Calculated properties

When Li (Fm-3m) is calculated with DFT-LDA, the cell volume per atom is 19.1 Å³/atom. When it is measured, the volume is 21.35 Å³/atom (diffraction). We ran DFT (PBEsol) on isoferroplatinum (FePt3) and found that its cell volume per atom is 14.3 Å³/atom. When it is measured, the volume is 14.42 Å³/atom (diffraction). When Ag3Pd (Pm-3m) is calculated with DFT (PBE), the cell volume per atom is 17.1 Å³/atom. We ran DFT (PBEsol) on BCa3N3 (P4/mmm) and found that its cell volume per atom is 14.3 Å³/atom. In the lab, it shows a volume of 14.78 Å³/atom (diffraction). We ran PET-OMAD-S+D3(BJ) (machine-learned potential) on In2GaP2As (Imm2) and found that its cell volume per atom is 23.8 Å³/atom. We ran DFT (PBEsol) on disilicon dinitride oxide (Cmc21) and found that its cell volume per atom is 12.0 Å³/atom. In experiments on Si2N2O (Cmc21), the volume is 11.70 Å³/atom (diffraction). When Fe2PdPt (Pmmm) is calculated with DFT (PBEsol), the cell volume per atom is 13.3 Å³/atom. We ran PET-MAD-S 1.6+D3(BJ) (machine-learned potential) on Bi2S3Sb2Se3 (Pm) and found that its cell volume per atom is 26.4 Å³/atom. We ran CHGNet 0.3.0+D3(BJ) (machine-learned potential) on α-ZrNI (Pmmn) and found that its cell volume per atom is 24.1 Å³/atom. We ran PET-OMat-S (machine-learned potential) on monoclinic zirconia and found that its cell volume per atom is 12.0 Å³/atom. In the lab, it shows a volume of 11.72 Å³/atom (diffraction). We ran DFT (PBE) on BiCoMnSb3 (Pm) and found that its cell volume per atom is 22.1 Å³/atom. When Nb3TiZr2 (P-6m2) is calculated with PET-OMAD-S (machine-learned potential), the cell volume per atom is 18.7 Å³/atom. When orthorhombic Ni3Ta is calculated with SevenNet-0 (machine-learned potential), the cell volume per atom is 12.3 Å³/atom. Measurements on it find a volume of 12.34 Å³/atom (diffraction). We ran DFT (PBE) on CuTi (P-6m2) and found that its cell volume per atom is 14.6 Å³/atom. In experiments on CuTi (P4/mmm), the volume is 14.08 Å³/atom (diffraction). We ran PBE+D3(BJ) on NbS2Se2W (Cm) and found that its cell volume per atom is 19.0 Å³/atom. We ran DFT (PBE) on C4N2Nb3Ta3 (C2) and found that its cell volume per atom is 12.0 Å³/atom. We ran MACE-MPA-0 (machine-learned potential) on GeO6Si2 (C222) and found that its cell volume per atom is 14.8 Å³/atom. When HfSSe (C2/m) is calculated with PET-OMat-S+D3(BJ) (machine-learned potential), the cell volume per atom is 23.1 Å³/atom. We ran rigid-ion Morse (force field) on α-PbO2-type SnO2 (Pbcn) and found that its cell volume per atom is 11.8 Å³/atom. Measurements on SnO2 (P42/mnm) find a volume of 11.97 Å³/atom (diffraction). We ran PBE+D3(BJ) on Bi2Sb2Se3Te3 (Cm) and found that its cell volume per atom is 29.8 Å³/atom. We ran Stillinger-Weber (force field) on Hg4Se5Zn (R3m) and found that its cell volume per atom is 26.9 Å³/atom. We ran SevenNet-0 (machine-learned potential) on ClHfI5Rb2 (I4mm) and found that its cell volume per atom is 44.2 Å³/atom. When Hg4Te3Se (P-43m) is calculated with DFT (PBE), the cell volume per atom is 35.4 Å³/atom. We ran DFT (PBE) on chalcopyrite magnesium silicon phosphide and found that its cell volume per atom is 21.2 Å³/atom. Experiment gives it a volume of 20.65 Å³/atom (diffraction). We ran PET-MAD-S 1.6 (machine-learned potential) on Mg6SiSn2 (Immm) and found that its cell volume per atom is 24.1 Å³/atom. We ran DFT (PBE) on ferroelectric lithium tantalate and found that its cell volume per atom is 10.9 Å³/atom. Measurements on it find a volume of 10.57 Å³/atom (293 K, diffraction). When 14H-cadmium iodide is calculated with PBE+D3(BJ), the cell volume per atom is 35.4 Å³/atom. In the lab, it shows a volume of 35.47 Å³/atom (diffraction). We ran MACE-MPA-0 (machine-learned potential) on GeSn (P-6m2) and found that its cell volume per atom is 29.0 Å³/atom. We ran PET-MAD-S 1.6 (machine-learned potential) on WC-type NbN (P-6m2) and found that its cell volume per atom is 11.0 Å³/atom. Experiment gives it a volume of 10.44 Å³/atom (diffraction). When MoNTi (I-4m2) is calculated with DFT (PBE), the cell volume per atom is 12.1 Å³/atom. When L12 AgAu3 (Pm-3m) is calculated with EAM (force field), the cell volume per atom is 16.8 Å³/atom. We ran DFT (PBE) on AsPtSr (P63/mmc) and found that its cell volume per atom is 24.2 Å³/atom.